Crystal  Symmetry  Case  Method  Result  lab value
CHfSZr  P-6m2  -  r²SCAN  average DOS within approximately ±0.4 eV of the Fermi level 0.217 states/eV per atom  -
AgIn4LiSn2Sr2  Aem2  2:2 superlattice  r²SCAN  avg. distance from Li to its 5 NNs 2.775 Å  -
PbSnW6  Pm-3  1:1 superlattice  WC  calculated energy band gap 0.0 eV  -
CGaLaScY  Pmmm  1:1 superlattice  GGA-PBEsol  average DOS within approximately ±0.4 eV of the Fermi level 0.596 states/eV per atom  -
CoGe2PdPt6Si2  P1  2:2 superlattice  HSE  atomic volume 15 Å³ per atom  -
CdCo2Nd  Pmma  -  GGA-PBEsol  density 8.810 g cm⁻³; mean nearest-neighbour distance 2.523 Å; cell length a 4.937 Å; unit-cell parameter b 4.000 Å; unit-cell edge length c 7.149 Å; avg. distance from Cd to its 4 NNs 2.785 Å  -
Ag5Sn  Cmmm  -  SevenNet-l3i5 (machine-learned potential)  bulk elastic modulus 81 GPa  -
AlCoMnRh  F-43m  -  r²SCAN  formation enthalpy -0.6 eV atom⁻¹  -
Ge2BiAsSe2  Cm  1 + 1 superlattice  TM  average DOS within approximately ±0.4 eV of the Fermi level 0.113 states/eV per atom  -
CaCdO2  P4/mmm  3 + 3 superlattice  GW (G0W0 from r2SCAN)  calculated energy band gap 2.1 eV  Cd0.5Ca0.5O (alloy, Fm-3m): optical gap = 2.83 eV
Cu2MgS2Se2Sn  P222  2:2 superlattice  r²SCAN  optical transition energy (median) 3.225 eV  -
ordered Ta0.5Nb0.5Au3Zn2  P4/mmm  1:1 superlattice  r²SCAN  calculated energy band gap 0.0 eV  -